First-principles data

## B2 GdRh
PBE+D3 results
lattice constant a: 3.413 Å
observed: a = 3.44 Å (CsCl type)

## tetragonal NaAlGe (space group P4/nmm, No. 129)
revPBE+D3 results
lattice constant a: 4.094 Å
lattice constant c: 7.226 Å
observed: a = 4.164, c = 7.427 Å (diffraction)

## beta-CdTeO3
revPBE+D3 results
lattice constant a: 7.421 Å
lattice constant b: 14.542 Å
lattice constant c: 11.105 Å
observed: a = 7.458, b = 14.522, c = 11.046 Å (293 K, diffraction, on the paper's own axes)

## HoAu3 (space group Pmmn)
vdW-DF-cx results
lattice constant a: 4.963 Å
lattice constant b: 6.027 Å
lattice constant c: 5.085 Å
observed: a = 4.966, b = 6.06, c = 5.086 Å (diffraction, on the paper's own axes)

## FeSO4 (space group Pnma)
PBE results
lattice constant a: 8.778 Å
lattice constant b: 6.893 Å
lattice constant c: 4.882 Å
observed: a = 8.704, b = 6.801, c = 4.787 Å (293 K, diffraction, on the paper's own axes)

## B11 TiAg (space group P4/nmm, No. 129)
PBEsol results
lattice constant a: 2.873 Å
lattice constant c: 8.043 Å
observed: a = 4.11 Å (tP4)

## A15 Mo3Ga (space group Pm-3n, No. 223)
r²SCAN+D4 results
lattice constant a: 4.927 Å
observed: a = 4.939 Å (40 K, diffraction)

## orthorhombic perovskite LaGaO3
PBEsol results
lattice constant a: 5.503 Å
lattice constant b: 7.774 Å
lattice constant c: 5.502 Å
observed: a = 3.89 Å (pseudocubic, pseudocubic cell, on the paper's own axes)

## carlinite (Tl2S)
PBEsol results
lattice constant a: 12.141 Å
lattice constant c: 17.947 Å
observed: a = 12.12, c = 18.175 Å (carlinite)

## Tl2O (space group R-3m)
B3LYP results
remark: it relaxed far from the starting structure
lattice constant a: 3.652 Å
lattice constant c: 72.435 Å
observed: a = 3.516, c = 37.84 Å (anti-CdI2 polytype, rhombohedral)

## CrP4 (space group C2/c)
optB88-vdW results
lattice constant a: 5.227 Å
lattice constant b: 10.793 Å
lattice constant c: 5.764 Å
cell angle β: 110.51 degrees
observed: a = 5.191, b = 10.76, c = 5.771 Å (on the paper's own axes)

## Mg3Al2Si3O12 garnet
BEEF-vdW results
lattice constant a: 11.577 Å
observed: a = 11.456 Å (298 K, diffraction)

## tetragonal ThOS (space group P4/nmm, No. 129)
optB88-vdW results
lattice constant a: 3.981 Å
lattice constant c: 6.797 Å
observed: a = 3.973, c = 6.733 Å (PbFCl type, single crystal)

## monoclinic Pb7O4(BO3)Br3 (space group C2/c, No. 15)
SCAN results
lattice constant a: 16.336 Å
lattice constant b: 8.936 Å
lattice constant c: 21.400 Å
cell angle β: 97.62 degrees

## orthorhombic WTe2 (space group Pmn21, No. 31)
RPBE results
remark: it relaxed far from the starting structure
lattice constant a: 3.537 Å
lattice constant b: 6.363 Å
lattice constant c: 19.254 Å
observed: a = 6.282, b = 3.496 Å (orthorhombic Td, (literature setting, quoted experimental lattice constant, on the paper's own axes)

## CoP3 skutterudite
r2SCAN results
lattice constant a: 7.687 Å
observed: a = 7.707 Å (skutterudite, 298 K)

## orthorhombic Rh2Si (space group Pnma, No. 62)
HSE06+D3 results
lattice constant a: 5.258 Å
lattice constant b: 3.879 Å
lattice constant c: 7.319 Å
observed: a = 5.41, b = 3.93, c = 7.38 Å (X-ray diffraction, on the paper's own axes)

## cotunnite-type PbBr2
r²SCAN+D4 results
lattice constant a: 8.069 Å
lattice constant b: 4.732 Å
lattice constant c: 9.670 Å
observed: a = 8.059, b = 4.732, c = 9.54 Å (diffraction, on the paper's own axes)

## trirutile MgTa2O6
r²SCAN+rVV10 results
lattice constant a: 4.710 Å
lattice constant c: 9.177 Å
observed: a = 4.719, c = 9.213 Å (polycrystal, X-ray diffraction)

## Ba3MgTa2O9 (space group P-3m1)
r²SCAN0 results
lattice constant a: 5.752 Å
lattice constant c: 7.070 Å
observed: a = 5.774, c = 7.095 Å (hexagonal perovskite, ceramic, 298 K)

## CsCl-type LuPd
RPBE results
lattice constant a: 3.483 Å
observed: a = 3.422 Å (diffraction)

## tetragonal EuIr2Si2 (space group I4/mmm, No. 139)
HSE06+D3 results
lattice constant a: 4.046 Å
lattice constant c: 10.016 Å
observed: a = 4.066, c = 10.022 Å (10 K, synchrotron powder diffraction)

## monoclinic Ba2GaSe4 (space group P21/c, No. 14)
MS2 results
lattice constant a: 13.272 Å
lattice constant b: 6.464 Å
lattice constant c: 20.789 Å
cell angle β: 104.15 degrees
observed: a = 13.239, b = 6.431, c = 20.643 Å (single crystal, single-crystal X-ray diffraction, on the paper's own axes)

## orthorhombic Cs2MgGe3Se8 (space group P212121, No. 19)
r²SCANh results
lattice constant a: 7.735 Å
lattice constant b: 13.219 Å
lattice constant c: 17.883 Å
observed: a = 7.663, b = 12.724, c = 17.772 Å (293 K, diffraction, on the paper's own axes)

## orthorhombic ZrPt (space group Cmcm, No. 63)
r²SCANh results
lattice constant a: 3.404 Å
lattice constant b: 10.411 Å
lattice constant c: 4.293 Å

## Ba2ZnV2O8 (space group P21/c)
PBE results
lattice constant a: 8.068 Å
lattice constant b: 16.347 Å
lattice constant c: 6.207 Å
cell angle β: 90.33 degrees

## cubic Ni2SiO4 (space group Fd-3m, No. 227)
HSE06+D3 results
remark: D3 may have made this false
lattice constant a: 8.007 Å
observed: a = 8.02 Å (spinel, high-pressure form)

## paraelectric CsH2PO4
rVV10 results
lattice constant a: 4.948 Å
lattice constant b: 6.247 Å
lattice constant c: 7.800 Å
cell angle β: 108.11 degrees
observed: a = 7.907, b = 6.388, c = 4.888 Å (monoclinic, paraelectric room-temperature phase, 300 K, powder X-ray diffraction, on the paper's own axes)

## LaVO4 (space group P21/c)
AM05 results
lattice constant a: 6.676 Å
lattice constant b: 7.266 Å
lattice constant c: 8.350 Å
cell angle β: 125.42 degrees
observed: b = 7.281, c = 6.722 Å (monoclinic (monazite type), powder, P21/n setting, XRD reference data, on the paper's own axes)

## Dy4GaSbS9 (space group Aea2)
HSE06+D3 results
lattice constant a: 13.285 Å
lattice constant b: 13.566 Å
lattice constant c: 13.764 Å
observed: a = 13.476, b = 13.81, c = 14.011 Å (293 K, diffraction, on the paper's own axes)

## tetragonal Fe2Ge3 (space group P-4c2, No. 116)
r²SCAN+D4 results
lattice constant a: 5.547 Å
lattice constant c: 8.982 Å
observed: a = 5.599, c = 8.953 Å (single crystal, 298 K, single-crystal X-ray diffraction)

## beta-Ag2Te (space group P21/c, No. 14)
r²SCAN+rVV10 results
lattice constant a: 7.961 Å
lattice constant b: 4.444 Å
lattice constant c: 9.039 Å
cell angle β: 122.42 degrees
observed: a = 8.162, b = 4.467, c = 8.973 Å (monoclinic beta phase, P21/c setting, on the paper's own axes)